Calculated properties

| Crystal | Symmetry | Functional | Remark | Result | measured |
|---|---|---|---|---|---|
| orthorhombic Ge2Si3 | Imma | PET-OMAD-S (machine-learned potential) | - | G_Hill 46.17 GPa; modulus of elasticity (Hill average) 115.9 GPa; Poisson's ratio (Voigt–Reuss–Hill average) 0.256; calculated Vickers hardness (empirical relation) 6.971 GPa; polycrystalline longitudinal sound velocity 6.220 km s⁻¹; shear sound speed (polycrystalline) 3.563 km s⁻¹ | - |
| trigonal LiCdSBr | P3m1 | MN12-SX | - | computed E_g^dir 2.766 eV | - |
| Ni2PdSn | Cmcm | MACE-MPA-0 (machine-learned potential) | - | bulk modulus K 149 GPa | - |
| monoclinic Ag2In2SSe3 | C2 | DFT (LDA) | - | computed energy gap 0.00 eV | - |
| rhombohedral CdGa4P4Se | R3m | HISS | - | computed energy gap 2.54 eV | - |
| trigonal Cd2OS | P3m1 | DFT-r2SCAN | - | a-axis length 3.858 Å; lattice constant c 6.356 Å; volumetric mass density 5.530 g cm⁻³; mean NN distance 2.284 Å; smallest first-neighbour distance of oxygen 2.183 Å; distance from O to its farthest first-shell neighbor 2.296 Å | - |
| orthorhombic BaPtCd | Cmcm | BEEF-vdW | - | V/N 30.0 A^3/atom | - |
| monoclinic gallium niobate | C2/m | MACE-MPA-0 (machine-learned potential) | - | heat of formation -2.45 eV/atom | - |
| InAl5AsSb5 | P3m1 | DFT-PBEsol | - | reciprocal of the direction-averaged inverse hole effective mass 0.148 m0; G_Hill 28.65 GPa; modulus of elasticity (Hill average) 73.07 GPa; elastic stiffness constant C11 97.85 GPa; elastic stiffness constant C12 35.36 GPa | - |
| HfAuCuIn | F-43m | DFT-HSE06 | doubtful: it includes the strain energy of another functional's geometry | heat of formation -0.32 eV/atom | - |
| cubic LaGa2 | Fd-3m | PET-OMat-S (machine-learned potential) | - | V/N 22.1 A^3/atom | LaGa2 (P6/mmm): volume = 23.71 Å³/atom (diffraction) |
| cubic TiRuRhMg | F-43m | revTPSS | - | V/N 14.4 A^3/atom | - |
| rhombohedral Pd3TeSe | R3 | r2SCAN+SOC | - | DOS within ~0.4 eV of E_F 0.369 states/eV per atom; mixing energy relative to Pd3Te2 and Pd3Se2 in the R32 structure -1.748 meV atom⁻¹ | - |
| monoclinic In2PbBr2I2 | C2/m | DFT-PBEsol | - | m_e* 0.44 m0 | - |
| hexagonal ScHAt2 | P63/mmc | HSE06+D3 | - | computed E_g^dir 2.911 eV | - |
| Lu4O4H3F | Pm | DFT-HSE06 | - | heat of formation -2.74 eV/atom | - |